DFT results

[r2SCAN+rVV10] K3Al2(PO4)3 (space group Pna21): energy of formation = -2.8 eV/atom
[hybrid DFT (HSE06)] Al5O6(BO3) (space group Cmc21): volume = 11 Å³/atom; vs measured: volume 10.91 Å³/atom (diffraction)
[DFT (r2SCAN)] monoclinic HfO₂: lattice thermal conductivity along a at 300 K by the Boltzmann equation in r2SCAN = 12.29 W/(m K), lattice thermal conductivity along b at 300 K by the Boltzmann equation in r2SCAN = 13.86 W/(m K), lattice thermal conductivity along c at 300 K by the Boltzmann equation in r2SCAN = 10.58 W/(m K), free path beyond which half of the heat is carried at 300 K by the Boltzmann equation in r2SCAN = 38.1 nm, mean lattice thermal conductivity with one isotope of each element at 300 K by the Boltzmann equation in r2SCAN = 12.40 W/(m K), share of the heat-carrying phonons' scattering that is by four-phonon collisions at 300 K by the Boltzmann equation in r2SCAN = 3.5 %; vs measured: thermal conductivity 1.67 W/(m K) (monoclinic, 311 K), thermal conductivity 1.14 W/(m K) (monoclinic)
[DFT (r2SCAN)] platinum germanide (Pt₂Ge₃) (space group #62), (301)-oriented surface: surface energy = 1.1 J/m2
[r2SCAN, for the best-conducting or the mean polarisation] yttrium zirconium silicide (Y₂Zr₃Si₄) (space group #14) (remark: above a zero of ε1 at 1.18 eV that is too damped to count): energy of the lowest plasmon for the best-conducting or the mean polarisation = 16.44 eV
[Boltzmann equation in r2SCAN] gadolinium aluminum oxide (Gd₃AlO₆) (space group #36): share of the lattice thermal conductivity that is tunnelling between modes at 300 K by the Boltzmann equation in r2SCAN = 8.00 %, mean width of the phonons, as a share of their frequency, in r2SCAN at 300 K = 2.0 %
[DFT (r2SCAN)] yttrium rhenium carbide (Y₂ReC₂) (space group #62): bulk modulus = 127 GPa
[DFT (r2SCAN)] MgHgCd2S4 (space group I-42m): calculated band gap = 1.6 eV
[DFT (r2SCAN)] Ba2AuInO4 (space group P4/mmm): energy of formation = -2.1 eV/atom
[DFT (r2SCAN)] Fe2Pt (space group I4/mmm): density = 12.83 g/cm³, energy above competing phases = 51 meV/atom, cohesive energy = 5.20 eV/atom, states at Fermi level = 0.86 per eV per atom
[r2SCAN+rVV10] strontium nitride (SrN₂) (space group #139): bulk modulus = 78 GPa; vs measured: bulk modulus 78 GPa (298 K, synchrotron powder XRD in a diamond-anvil cell)
[r2SCAN's bands fitted to HSE06's (with spin-orbit coupling)] ordered AgInTe₀.₅S₁.₅ (space group #5): band gap of the bands used, in HSE06 with spin-orbit coupling = 1.29 eV
[DFT (r2SCAN)] gallium titanium nitride (Ga₂Ti₅N₃) (space group #166): shear modulus = 123 GPa, Young's modulus = 301 GPa
[Boltzmann equation in PET-MAD, on a structure that the potential relaxed and DFT didn't] InMg₂O₆Sb (space group #146), temperature: 300: mean lattice thermal conductivity at 300 K by the Boltzmann equation in a learned potential = 12.48 W/(m K), lattice thermal conductivity in its best direction at 300 K by the Boltzmann equation in a learned potential = 12.74 W/(m K), lattice thermal conductivity in its worst direction at 300 K by the Boltzmann equation in a learned potential = 12.35 W/(m K), ratio of the best direction's lattice thermal conductivity to the worst's at 300 K by the Boltzmann equation in a learned potential = 1.03, mean lattice thermal conductivity with one isotope of each element at 300 K by the Boltzmann equation in a learned potential = 12.56 W/(m K), mean width of the phonons, as a share of their frequency, at 300 K by the Boltzmann equation in a learned potential = 1.11 %
[DFT (r2SCAN)] Ge2TeS (space group P21/m): volume = 27 Å³/atom
[hybrid DFT (HSE06)] La3WO6(BO3) (space group P63): lattice thermal conductivity in its best direction at 300 K by the Boltzmann equation in HSE06 = 1.98 W/(m K)
[DFT (r2SCAN)] intermetallic Mg₂IrAl (space group #216): bulk modulus = 119 GPa
[DFT (r2SCAN)] VPd (space group P4/mmm): volume = 14 Å³/atom
[Boltzmann transport at a constant relaxation time (r2SCAN's bands fitted to HSE06's, with spin-orbit coupling)] Sb₃ScTe₆ (space group #166), temperature: 900, bands: hse06, doping: 19: Seebeck coefficient with 10¹⁹ holes per cm³ at 900 K from the bands alone = 487 μV/K, conductivity mass with 10¹⁹ holes per cm³ at 900 K = 1.05 mₑ, complexity factor with 10¹⁹ holes per cm³ at 900 K = 2.1, peak power factor with holes at 900 K for 10 fs = 36.1 μW/(cm K²), peak power factor with holes at 900 K for 10 fs along the best axis = 43.5 μW/(cm K²), ratio of the best axis's peak power factor with holes at 900 K to the worst axis's at that doping = 2.0
[r2SCAN+U with independent particles and r2SCAN+U's gap, where absorption reaches 1 per μm] Cu₃H₂Mo₂O₁₀ (space group #2) (remark: 0.37 eV above the gap): photon energy at which absorption reaches 1 per μm = 2.56 eV
[r2SCANh] Dy2SnS5 (space group Pbam): volume = 21 Å³/atom
[DFT (r2SCAN)] B₃₆CCa₃Ge₉ (space group #160): shear modulus = 145 GPa, Young's modulus = 334 GPa
[HSEsol, of the electrons alone, at long wavelengths] magnesium cadmium telluride (MgCd₂Te₃) (space group #9): birefringence = 0.005, refractive index = 2.512
[DFT (r2SCAN)] BaO₆PtTe (space group #149): energy of formation = -1.6 eV/atom
[r2SCAN+rVV10] Ti2SiAsTe2 (space group P-4m2): bulk modulus = 52 GPa
[a model fitted to full electron-phonon transport (PBEsol, on bands fitted to HSE06's, with spin-orbit coupling)] mercury beryllium selenide (HgBeSe₂) (space group #122): best power factor with holes, as a mean over directions, by a model fitted to full matrix elements = 8.0 μW/(cm K²)
[HSE06+D3] bismuth indium sulfide (Bi₄In₂S₉) (space group #165): calculated least direct gap = 1.24 eV, density = 6.09 g/cm³, energy above competing phases = 85 meV/atom
[DFT (r2SCAN)] (110) ullmannite-type BiIrSe surface: surface energy = 1.2 J/m2
[DFT (r2SCAN)] Ba₂O₆TeZn (space group #225): lattice thermal conductivity in its best direction at 300 K by the Boltzmann equation in r2SCAN = 4.45 W/(m K)
[HSE06, with r2SCAN's spin-orbit correction] rubidium gold sulfide (RbAuS) (space group #63): calculated band gap in the photodiode = 2.73 eV
[r2SCAN+rVV10] copper titanium telluride (Cu₄TiTe₄) (space group #121): net moment = 0.0 μB/atom
[PBEsol, for the best-conducting or the mean polarisation] scandium rhodium silicide (Sc₃RhSi₃) (space group #62), wavelength: 555, thickness: 200 (remark: above a zero of ε1 at 0.17 eV that is too damped to count): energy of the lowest plasmon for the best-conducting or the mean polarisation = 16.84 eV